First-principles data

titania (P6$_{2}$22, hexagonal); HSE; computed band gap E$_{g}$ 5.06 eV [observed: TiO2 (phase not stated): band gap = 3.12 eV (300 K)]
TlSe-type thallium indium ditelluride (101) surface, 10.7 Å thick film; GGA-PBE (remark: doubtful: it includes the strain energy of another functional's geometry); γ$_{surf}$ 0.31 J/m2
cesium hexachlororhenate (Fm$\bar{3}$m, cubic), neutral vacant Re site, simulation box of 36 atoms; r²SCAN; mean outward relaxation of the nearest neighbours around the defect 0.648 angstrom; largest displacement magnitude among host-lattice atoms 0.648 angstrom
SnGeSeTe (11$\bar{2}$0) surface (R3m, rhombohedral), 6.3 Å thick film; GGA-PBEsol; average nearest-neighbour interatomic distance 2.637 angstrom; film thickness (nucleus to nucleus) 4.194 angstrom; smallest interatomic separation 2.556 angstrom
MoSeTe (P-3m1), sheet, 2 layers; HSE06@PBE; computed band gap E$_{g}$ 1.49 eV
PbSiGe$_{2}$ (R3m, rhombohedral); GGA-PBE; density of electronic states g(E) within roughly 0.2 eV on either side of the Fermi level 0.136 states/eV per atom
hcp yttrium (10$\bar{1}$1) surface (P6$_{3}$/mmc, hexagonal), 5.4 Å thick film; WC; density of electronic states g(E) within roughly 0.2 eV on either side of the Fermi level 2.322 states/eV per atom
PtPdTe$_{2}$Se$_{2}$ (Pm, monoclinic), neutral vacant Pt site, relative to the pure elements, supercell of 24 atoms; r²SCAN (remark: doubtful: it includes the strain energy of another functional's geometry); ΔE$_{f}$ 2.12 eV
Hf$_{2}$TiC$_{3}$ (10$\bar{1}$0) surface (P$\bar{3}$m1, trigonal), 8.3 Å thick film; r²SCAN; E$_{vac}$ − E$_{F}$ 3.63 eV
Co$_{2}$Ni$_{2}$Si$_{7}$Ge (Fmm2, orthorhombic), neutral vacant Si site (site 3 of 5), relative to the pure elements, supercell of 24 atoms; GGA-PBEsol (remark: doubtful: it includes the strain energy of another functional's geometry); ΔE$_{f}$ 2.46 eV
tungsten digermanide (001) surface (I4/mmm, tetragonal), 16.4 Å thick film; GGA-PBEsol; density of electronic states g(E) within roughly 0.2 eV on either side of the Fermi level 0.632 states/eV per atom
Pd$_{2}$LiBi (110) surface (P4/mmm, tetragonal), 7.2 Å thick film; GGA-PBEsol; γ$_{surf}$ 0.73 J/m2
SbVSe4 (P2/m); PET-OMat-S (machine-learned potential) (remark: doubtful: it includes the strain energy of another functional's geometry); formation energy per atom -0.38 eV/atom
Hf$_{3}$Zr$_{2}$N$_{5}$ (C2/m, monoclinic); GGA-PBE; unit cell dimension a 10.72 angstrom; cell length b 3.221 angstrom; unit-cell edge length c 7.895 angstrom; density 11.04 g/cc; average nearest-neighbour interatomic distance 2.256 angstrom; angle between the a and c axes of the conventional cell 119.6 degrees
Ba2ZrSnO6 (P4/mmm), Cl substituting for O (next to 1 Sn and 1 Zr), 1 in 24; SevenNet-0 (machine-learned potential); substitution energy 2.59 eV
vacancy-ordered double perovskite cesium hexachloromolybdate(IV); r²SCAN (remark: doubtful); density of electronic states g(E) within roughly 0.4 eV on either side of the Fermi level 0.416 states/eV per atom; near-E$_{F}$ spin polarization 100 %
tetralithium orthosilicate (P$\bar{1}$, triclinic), neutral vacant O site (site 3 of 4), relative to the pure elements, supercell of 54 atoms; GGA-PBEsol (remark: doubtful: it includes the strain energy of another functional's geometry); ΔE$_{f}$ 6.15 eV
Fe$_{2}$Ni (Immm, orthorhombic); GGA-PBEsol; mean atomic volume 11.0 A^3/atom
HfTiGeSi$_{3}$ (100) surface (C2, monoclinic), 4.3 Å thick film; GGA-PBE (remark: doubtful: it includes the strain energy of another functional's geometry); γ$_{surf}$ 1.45 J/m2
Hf3Mo2WC3N3 (P31m); r²SCAN; density of electronic states g(E) within roughly 0.4 eV on either side of the Fermi level 0.357 states/eV per atom
CdHgSeTe (R3m); GGA-PBEsol; unit cell dimension a 4.466 angstrom; unit-cell edge length c 21.81 angstrom; density 6.869 g/cc; average nearest-neighbour interatomic distance 2.682 angstrom; smallest interatomic separation 2.626 angstrom
NbVO$_{5}$ (Cm, monoclinic), neutral vacant O site (next to 1 Nb and 2 V), simulation box of 28 atoms; r²SCAN; mean outward relaxation of the nearest neighbours around the defect -0.025 angstrom; largest displacement magnitude among host-lattice atoms 2.552 angstrom
PdAuSn$_{8}$ (010) surface (C222, orthorhombic), 5.8 Å thick film; PET-OMat-S (machine-learned potential); γ$_{surf}$ 0.28 J/m2
PbSiCS (R3m, rhombohedral), 2D sheet, 1 monolayer; r²SCAN; computed band gap E$_{g}$ 0.80 eV
Hf$_{2}$Zr$_{2}$TiN$_{5}$ (R$\bar{3}$m, rhombohedral), Ta on the Zr site, Ta doping level: 25%; GGA-PBEsol; unit cell dimension a 3.151 angstrom; unit-cell edge length c 38.38 angstrom; average nearest-neighbor distance at the 6-coordinate dopant site 2.200 angstrom; ΔV$_{atom}$/V$_{atom}$ -1.281 %
titanium monosilicide (010) surface (Cmmm, orthorhombic), 12.4 Å thick film; DFT-LDA (remark: doubtful: it includes the strain energy of another functional's geometry); γ$_{surf}$ 1.51 J/m2
ScInGa$_{2}$B$_{4}$N$_{8}$ (C2, monoclinic); GGA-PBE; effective mass of electrons 0.52 m_0
zinc blende cadmium telluride (110) surface, 11.4 Å thick film; r²SCAN; ionization energy 5.44 eV [observed: ionisation energy = 5.8 eV ((110) face)]
Mo$_{3}$CrN$_{4}$ (10$\bar{1}$0) surface (P$\bar{3}$m1, trigonal), 9.8 Å thick film; PET-OMat-S (machine-learned potential); γ$_{surf}$ 1.66 J/m2
SrZn$_{2}$AsSb (P3m1, trigonal); GGA-PBEsol; density of electronic states g(E) within roughly 0.4 eV on either side of the Fermi level 0.060 states/eV per atom
rock salt strontia (001) surface (Fm$\bar{3}$m, cubic), 15.4 Å thick film; GGA-PBEsol; γ$_{surf}$ 0.57 J/m2
NiZrP$_{2}$ (100) surface (P4/nmm, tetragonal), 7.2 Å thick film; GGA-PBE; average nearest-neighbour interatomic distance 2.392 angstrom; film thickness (nucleus to nucleus) 5.707 angstrom; smallest interatomic separation 2.152 angstrom